When NbWSe4 (space group P-6m2, no. 187) (under biaxial strain of -3.6% in the (0001) plane) is calculated with GFN1-xTB (tight binding), the N(E) within ~0.2 eV of EF is 0.819 states/eV per atom, the ΔE vs. the undeformed cell is 22.54 meV/atom and the avg. in-plane stress (+ = tension) is -5.573 GPa.
When α-MnTe (space group P63/mmc, no. 194) (-1% axial strain in the [1-100] direction) is calculated with DFT (PBEsol) (remark: doubtful), the N(E) within ~0.2 eV of EF is 0.197 states/eV per atom.
We ran BLYP on Hf3Ge3N8 (space group R3) and found that its reciprocal of the direction-averaged inverse hole effective mass is 1.419 mₑ.
We ran HSE06@PBE on MgZnTe2 (space group R3m) (-1.5% uniaxial strain along [11-20], other dimensions held) and found that its theoretical smallest direct gap is 2.187 eV.
When Pd2RuNiGe2 (space group P-6m2) is calculated with DFT (LDA) (remark: doubtful: it includes the strain energy of another functional's geometry), the enthalpy of formation is -0.2 eV/atom.
We ran DFT (PBEsol) on LaYAl2O6 (space group P-3m1, no. 164) and found that its a-axis lattice constant is 3.570 angstrom, its lattice constant c is 11.32 angstrom, its density is 5.021 g/cm3 and its average nearest-neighbor distance is 1.944 angstrom.
We ran PET-OMat-S (machine-learned potential) on In3GaAs2Sb2 (space group R3m, no. 160) (-1% axial strain in the [11-20] direction) and found that its volume is 31 Å3/atom.
We ran DFT (PBEsol) on InAl6N5As2 (space group Imm2, no. 44) and found that its density is 4.263 g/cm3, its average nearest-neighbor distance is 2.008 angstrom, its a-axis lattice constant is 3.287 angstrom, its unit-cell edge length b is 3.433 angstrom, its lattice constant c is 34.28 angstrom and its avg. NN distance at the N site (4 neighbors) is 1.959 angstrom.
When SrSiSb (space group R3) is calculated with TPSS (remark: doubtful: it includes the strain energy of another functional's geometry), the enthalpy of formation is -0.4 eV/atom.
We ran DFT (PBE) on GaAlO3 (space group R32, no. 155) (+3.6% [0001] uniaxial strain, lateral dimensions fixed) and found that its theoretical band gap is 3.4 eV. Experimentally, GaAlO3 (alloy, R-3c) has a band gap of 6.45 eV (film, XPS energy-loss onset).
When VNbO4 (space group Pmma) is calculated with DFT (PBE), the volume is 18 Å3/atom.
When PtHgPb (space group Imma) is calculated with PET-OMAD-S (machine-learned potential), the enthalpy of formation is -0.1 eV/atom.
We ran PBE+D3(BJ) on MoVS4 (space group P-6m2, no. 187) (under biaxial strain of +1.5% in the (0001) plane) and found that its a-axis lattice constant is 3.192 angstrom, its lattice constant c is 11.76 angstrom, its density is 4.404 g/cm3, its average nearest-neighbor distance is 2.383 angstrom, its shortest bond length from Mo to its first coordination sphere is 2.408 angstrom and its d_max from Mo to its first coordination shell is 2.408 angstrom.
When Y4InN5 (space group R-3m, no. 166) is calculated with DFT (PBE), the reciprocal of the direction-averaged inverse hole effective mass is 0.459 mₑ.
We ran DFT (PBE) on In2Al2Sb3As (space group R3m) (on the lattice of Ga2Al2Sb3As) and found that its average nearest-neighbor distance is 2.594 angstrom and its avg. NN distance at the In site (4 neighbors) is 2.695 angstrom.
We ran DFT (PBEsol) on Pd5SiSn (space group R3m, no. 160) and found that its N(E) within ~0.2 eV of EF is 0.505 states/eV per atom.